1. InAlSe2 (I-42d): evGW0@r²SCAN calculated energy band gap 2.4 eV
2. FrK₂AgAu₂As₂ (C2/m, no. 12): HSE06 calculated energy band gap 1.5 eV
3. ReRu₄Co₃ (Cmm2, no. 35), under an applied pressure of 1.5 GPa: TASK calculated energy band gap 0.0 eV
4. Ba₄Zn₆TlGaSn₈ (I4̄2m, no. 121): r²SCAN calculated energy band gap 0.0 eV
5. PbCd3Se2S2 (P1), Cm order with 64% unlike pairs: PBEsol calculated energy band gap 1.3 eV
6. SrCuCrS₃ (P2₁/m, no. 11), two-up, two-down spin sequence: r²SCAN calculated energy band gap 0.7 eV
7. ordered In₀.₅Al₀.₅Te (Cm, no. 8): B1WC calculated energy band gap 1.2 eV
8. Ga4SbAs3 (P63mc): evGW@r²SCAN calculated energy band gap 1.1 eV; vs measured: GaAs0.75Sb0.25 (alloy, F-43m): band gap = 1.08 eV (film, 300 K, photoemission)
9. CrRuBr₆ (C2/m, no. 12): LDA calculated energy band gap 0.0 eV
10. Sr₂CuF₆ (Cmce, no. 64): PBEsol+U calculated energy band gap 3.0 eV
11. C6H3Cl2NO2 (P21/m), at 4 GPa: GW (G0W0 from r²SCAN) calculated energy band gap 4.3 eV
12. Pb₂Mg₆Se₄Te₃S (Fmm2, no. 42), under biaxial strain of -3% in the (001) plane, other dimensions fixed: PBEsol calculated energy band gap 1.1 eV
13. ZnCuMo₂O₈ (P1̄, no. 2): HSE06 calculated energy band gap 3.0 eV
14. MgC₂ (P4₂/mnm, no. 136): MGGAC calculated energy band gap 3.3 eV
15. SnSi₇C₂Ge₆ (R3m, no. 160): GFN1-xTB (tight binding) calculated energy band gap 0.0 eV
16. Cu₅Hg₂Al (I4/mmm, no. 139): r²SCAN+SOC calculated energy band gap 0.0 eV
17. V₂OH₂F₂ (C2/c, no. 15), +2.4% shear, axes [010] and [001]: HSE06 calculated energy band gap 2.8 eV
18. Ag₂CdSnSTe₃ (Cm, no. 8), Cm ordering, 67% unlike pairs: r²SCAN calculated energy band gap 0.2 eV
19. SiBi₄Se₇ (P3̄m1, no. 164): HSE06 calculated energy band gap 0.8 eV
20. Rb3NbSe3Te (R3m): HSE06 calculated energy band gap 2.6 eV
21. Mg₂Cd₄Se₅S (P1, no. 1), keeping the Mg₂Hg₄Se₅S lattice: r²SCAN calculated energy band gap 1.7 eV
22. SnBr₂I₂ (C2/c, no. 15), under an applied pressure of 0.5 GPa: r²SCAN+D3(BJ) calculated energy band gap 2.3 eV
23. YMn₃In₉ (C2/m, no. 12): HSE06 calculated energy band gap 0.0 eV
24. Sc₅Bi₄S (I4/mmm, no. 139), keeping the Sc₅Sb₄S lattice: r²SCAN+SOC calculated energy band gap 0.0 eV
25. PbNiBiF (P4/nmm, no. 129), +0.75% strain applied along the [001] axis: LDA calculated energy band gap 0.0 eV
26. rock salt InP: r²SCAN+D3(BJ) calculated energy band gap 0.0 eV; vs measured: InP (F-43m): band gap = 1.29 eV (298 K)
27. TiRu4Ge3 (I4/mmm): HISS calculated energy band gap 0.0 eV
28. AuTl (Pnma, no. 62): HISS (remark: doubtful: it relaxed to a cell whose proportions differ from the given one's by over 8%) calculated energy band gap 0.0 eV; vs measured: AuTl (phase not stated): band gap = 0 eV (a metal, no gap)
29. ordered In₀.₅Ga₀.₅P (R3m, no. 160), R3m ordering, 25% unlike pairs: HSE06 calculated energy band gap 1.6 eV; vs measured: In0.5Ga0.5P (alloy, F-43m): band gap = 1.9 eV (295 K)
30. SnO (I4/m, no. 87), +1.2% isotropic strain within the (100) plane: HSE06 calculated energy band gap 1.6 eV; vs measured: unstrained SnO (P4/nmm): band gap = 0.7 eV
31. Fe₅Pt₄Pd (Pmmm, no. 47): PBEsol+DMFT calculated energy band gap 0.0 eV
32. coesite (SiO₂) (C2/c, no. 15), -1.6% isotropic strain within the (010) plane: PBEsol calculated energy band gap 5.7 eV; vs measured: unstrained SiO2 (amorphous, fused silica): band gap = 8.7 eV